Computed values

CdSn<sub>3</sub>O<sub>4</sub> [Pmm2] was studied in r²SCAN+D3(BJ), where its E<sub>f</sub> equals -1.3 eV per atom.
Within SevenNet-0 (machine-learned potential), Cu<sub>2</sub>GaAlO<sub>4</sub> [P-3m1] is found to have an elastic constant C<sub>44</sub> of 24.17 GPa.
In the lab, YAlO3 (P63/mmc) shows a volume of 12.34 Å³/atom (diffraction). YAlO3 [I4/mcm] was studied in GGA-PBE, where its cell volume per atom equals 10 Å3/atom.
Within PET-OMat-S (machine-learned potential), Mg<sub>2</sub>BiNbN<sub>4</sub> [I-4m2] is found to have a cell volume per atom of 12 Å3/atom.